Simulation summary

LDA gives B2 IrAl [Pm3̄m] (remark: doubtful) a near-Fermi-level density of states (DOS, window half-width ≈ 0.2 eV) of 0.300 states/eV per atom. MACE-MPA-0 (machine-learned potential) predicts that Ta6HfSiC4 [P-6m2] (remark: without LO-TO splitting) has a highest phonon wavenumber at q = 0 (without LO–TO splitting) of 586 1/cm. MACE-MPA-0 (machine-learned potential) predicts that CuZn₃O₄ [Cm] has a lowest optical phonon frequency at Γ (imaginary shown as negative) of 75.42 1/cm. r2SCAN+D3(BJ) predicts that WMoS₄ [P6̄m2] ([0001] axis strained uniaxially by +1.5%) has an average Poisson strain of -0.043 %. r2SCAN+D3(BJ) gives W₂Mo₂Se₃Te₅ [Pm] ((001) biaxial strain, ε = +1.5%) a computed band gap of 0.00 eV. PBE predicts that δ-WN (under biaxial strain of +3% in the (0001) plane, other dimensions fixed) (remark: doubtful: the k-mesh, or the interpolation on it, may be too coarse) has a near-Fermi-level density of states (DOS, window half-width ≈ 0.2 eV) of 0.551 states/eV per atom. LDA predicts that ScAlN₂ [Pna2₁] (under biaxial strain of -2.25% in the (100) plane, other dimensions fixed) has a hole effective mass mh* harmonically averaged over directions of 0.729 m₀. PBEsol predicts that Pd₃AuSn₂ [P3̄m1] ([11̄00] axis strained uniaxially by -1%) has an average volume per atom of 17.0 Å³ per atom. PET-MAD-S 1.6 (machine-learned potential) predicts that K₂BiCPO₇ [P2₁/m] ([100] axis strained uniaxially by +4.5%) has an elastic strain energy of 3.768 meV per atom and an applied uniaxial stress (σ > 0 for tension) of 1.636 GPa. r2SCAN gives CdCu2 [I4/mmm] (on the lattice of ScCu2) an average nearest-neighbour interatomic distance of 2.625 Å and a ⟨d⟩ from the Cd site to its 10 NNs of 2.739 Å. PET-OMat-S (machine-learned potential) gives VCuBr₂F [P2/m] an average volume per atom of 21.5 Å³ per atom. PET-OMat-S (machine-learned potential) predicts that LiMg₆MnO₈ [P4/mmm] ((100) biaxial strain, ε = +1%) has an elastic strain energy of 1.632 meV per atom and an average in-plane stress (tensile positive) of 2.601 GPa. r2SCAN predicts that La10Ge3Si3 [P-62m] has a near-Fermi-level density of states (DOS, window half-width ≈ 0.4 eV) of 0.846 states/eV per atom. PET-OMAD-S (machine-learned potential) predicts that wurtzite InAs [P6₃mc] (remark: without LO-TO splitting) has a highest phonon wavenumber at q = 0 (without LO–TO splitting) of 209 1/cm. Experimentally, InAs (P63mc) has a highest zone-centre phonon of 217.2 cm⁻¹ (nanostructure, 78 K, Raman scattering). r2SCAN gives a sheet of BiIn3Se3Te3 (remark: doubtful) a hole effective mass mh* harmonically averaged over directions of 0.393 m₀. PET-OMat-S (machine-learned potential) predicts that VTiO₃ [Pm3̄m] (pressurized to 4 GPa) has an average volume per atom of 11.2 Å³ per atom. PBE gives Ba₃TaTi₂O₉ [P4/mmm] ([110] axis strained uniaxially by +3%) an a-axis lattice constant of 4.116 Å, a c lattice constant of 12.19 Å, a density of 6.703 g cm⁻³, an average nearest-neighbour interatomic distance of 2.178 Å, a smallest first-neighbour distance of titanium of 1.960 Å and a first-shell Ti bond distance (max.) of 2.138 Å. LDA predicts that IrHf2NbO8 [Cmm2] (-2.4% uniaxial strain along [100]) has a hole effective mass mh* harmonically averaged over directions of 1.339 m₀, an elastic strain energy of 9.973 meV per atom and an applied uniaxial stress (σ > 0 for tension) of -11.27 GPa. PBE gives Ta2Nb2CuAgAl10 [I4/mmm] (+3% biaxial strain in the (001) plane) an average volume per atom of 16.9 Å³ per atom. PBE gives Ga₂AlP₂Sb [P3m1] an a-axis lattice constant of 4.054 Å, a c lattice constant of 9.995 Å, a density of 4.088 g cm⁻³ and an average nearest-neighbour interatomic distance of 2.430 Å. PBE gives HgZnSe2 [P3m1] an average volume per atom of 27.1 Å³ per atom. HSE06@PBE gives orthorhombic ZnGeN2 [Pna21] a computed band gap of 3.26 eV. Experimentally, it has a band gap of 3.3 eV (orthorhombic, direct). rSCAN gives TiTa [Cmmm] (+2.4% uniaxial strain along [100]) a computed band gap of 0.00 eV. GFN1-xTB (tight binding) gives Al₄P₃Bi [Amm2] (remark: without LO-TO splitting) a highest phonon wavenumber at q = 0 (without LO–TO splitting) of 345 1/cm. PBEsol gives GaAl3N4 [P-43m] (at 16 GPa) a lowest optical phonon frequency at Γ (imaginary shown as negative) of 242.8 1/cm, a mean high-frequency relative permittivity of 4.767, a static refractive index n(0) averaged over directions of 2.183 and a ne − no of 0.000. PBEsol gives cubic Ag₂O a lowest optical phonon frequency at Γ (imaginary shown as negative) of 37.58 1/cm. PBEsol gives Ag₂Co₂AlGaO₆ [Pmm2] (spin-paired calculation) (remark: doubtful: it includes the strain energy of another functional's geometry) a ΔE vs. the FM-initialized calculation of 327.9 meV per Co atom. rev-vdW-DF2 gives NaCl-type GaP (pressurized to 1.5 GPa) a near-Fermi-level density of states (DOS, window half-width ≈ 0.2 eV) of 0.538 states/eV per atom, an avg. Fermi velocity vF of 8.316 10⁵ m/s and a relative enthalpy ΔH vs. the P63/mmc polymorph of -172.2 meV per atom. LDA gives Er₂CuAl₃ [R3̄m] ([0001] axis strained uniaxially by +1.6%) an average Poisson strain of -0.312 %. WC predicts that B3 AlAs ((001) biaxial strain, ε = +1%) (remark: without LO-TO splitting) has a highest phonon wavenumber at q = 0 (without LO–TO splitting) of 350 1/cm. Experimentally, unstrained AlAs (zinc blende, F-43m) has a highest zone-centre phonon of 363 cm⁻¹ (Raman). WC predicts that GeSb₂Te₄ [I4̄m2] has an E_form of 0.01 eV atom⁻¹. When GeSb2Te4 (phase not stated) is measured, the formation enthalpy is -92 kJ/mol. PET-OMat-S (machine-learned potential) predicts that HfNiSi [F4̄3m] has a longitudinal wave speed cL in a polycrystal of 5.576 km/s, a transverse acoustic velocity vT in polycrystalline form of 3.205 km/s and a Debye temperature (elastic) of 420.6 K.